[HSE06] CSi3O8 (R3m): calculated bandgap energy = 6.92 eV
[r2SCAN] B4N3As (Amm2), on the lattice of B4N3P (remark: doubtful: the gap is so narrow that the bands may be crossed or inverted): calculated bandgap energy = 0.10 eV
[PET-MAD-S 1.6 (machine-learned potential)] ordered InAs0.5Sb0.5 (P3m1): min. optical phonon freq. at Γ (imag. as negative) = 38.02 cm^-1
[PBEsol] K2NiF4-type dicalcium silicate: directional harmonic mean hole mass ⟨1/m_h*⟩⁻¹ = 1.114 m0
[PBEsol] Pd2GeSi (P4mm): atomic volume = 14.7 Å³ per atom
[PBEsol] ordered CdS0.25Se0.5Te0.25 (Pm), biaxially strained by +2.25% in the (010) plane: strain energy = 6.414 meV atom⁻¹, half-trace of the in-plane stress tensor (compression negative) = 1.630 GPa
[PET-OMAD-S (machine-learned potential)] LiInO2 (I41/amd), +1% uniaxial strain along [001] (remark: without LO-TO splitting): highest optical phonon frequency at Γ = 558 cm^-1
[PET-MAD-S 1.6 (machine-learned potential)] Ag5NiSn2 (Pmm2), at 12 GPa: atomic volume = 16.0 Å³ per atom
[PBEsol] FeScGe (P-62m): formation enthalpy = -0.61 eV atom⁻¹
[PBE0] RbBF4 (P4/mbm): calculated E_g^dir = 9.029 eV
[r2SCAN] ordered Ca0.5Sr0.5O2 (I422) (remark: without LO-TO splitting): highest optical phonon frequency at Γ = 876 cm^-1
[PBE] Sb2GaAs3 (I-4m2): density of states within about 0.2 eV of the Fermi energy = 0.332 states/eV per atom
[PBE] zirconium disulfide, 2D slab, in the unit cell of SnS2: EA = 5.25 eV
[PBE] TlLuS2 (R-3m), +2% uniaxial strain along [0001]: calculated E_g^dir = 2.530 eV
[PBE+D3(BJ)] MoSSe (P3m1): lattice parameter a = 3.210 Å, unit-cell edge length c = 24.75 Å, crystallographic density D_x = 6.225 g/cm^3, mean nearest-neighbor separation = 2.453 Å [experiment: MoSSe (P3m1): a = 3.25 Å (film, 1 layer, 13 K, STM height profile)]
[PBE+D3(BJ)] zinc arsenide (Ia-3): calculated bandgap energy = 0.00 eV [experiment: Zn3As2 (phase not stated): band gap = 0.9 eV]
[LDA] Te2MoO9 (P4/mmm), on the lattice of W2MoO9: density of states within about 0.4 eV of the Fermi energy = 0.163 states/eV per atom
[GFN1-xTB (tight binding)] germanium carbide (P63/mmc) (remark: doubtful: it relaxed to a cell whose proportions differ from the given one's by over 8%): calculated bandgap energy = 1.80 eV
[r2SCAN] ordered YIn0.5Ga0.5O3 (P-6m2), +1% [11-20] uniaxial strain: electron effective mass = 0.41 m0
[PBEsol] α-cristobalite SiO2 (P43212), at 5 GPa: atomic volume = 11.8 Å³ per atom [experiment: SiO2 (P41212) at ambient pressure: volume = 14.35 Å³/atom (diffraction)]
[SCAN] disilicon dinitride oxide (Cmc21): directional harmonic mean hole mass ⟨1/m_h*⟩⁻¹ = 2.362 m0
[PBEsol+D3] Mg2CdPAs (P3m1), on the lattice of Mg2ZnPAs: calculated E_g^dir = 0.834 eV
[PBEsol] Ag3SnP7 (P21/m), +3% biaxial strain in the (001) plane: electron effective mass = 0.29 m0
[PW91] HfSSe, 2D slab (remark: without LO-TO splitting): highest optical phonon frequency at Γ = 301 cm^-1
[MACE-MPA-0 (machine-learned potential)] rutile MgF2 (P42/mnm) (remark: without LO-TO splitting): highest optical phonon frequency at Γ = 484 cm^-1 [experiment: highest zone-centre phonon = 515 cm⁻¹ (polarized Raman scattering at room temperature)]
[PET-OMat-S (machine-learned potential)] WS3 (P4/ncc) (remark: doubtful: it relaxed to a cell whose proportions differ from the given one's by over 8%): formation enthalpy = -0.25 eV atom⁻¹
[r2SCAN] GaSc5N6 (C2/m): formation enthalpy = -1.85 eV atom⁻¹
[LDA] BeCd2HgSe4 (Pmm2): directional harmonic mean hole mass ⟨1/m_h*⟩⁻¹ = 0.159 m0
[PBEsol] TaTiBa2O6 (P4/mmm): atomic volume = 13.1 Å³ per atom
[PBEsol] ordered Sc0.75Al0.25N (C2/m): average distance from the Al site to its 6 nearest neighbors = 2.135 Å
[optB86b-vdW] HfGeSi2O8 (Pm), +3% (010) biaxial strain, out-of-plane dimension fixed: directional harmonic mean hole mass ⟨1/m_h*⟩⁻¹ = 1.791 m0
[GLLB-SC] ordered K0.5Cs0.5Cl0.5I0.5 (P4/mmm), under an applied pressure of 0.5 GPa (remark: doubtful): directional harmonic mean hole mass ⟨1/m_h*⟩⁻¹ = 1.004 m0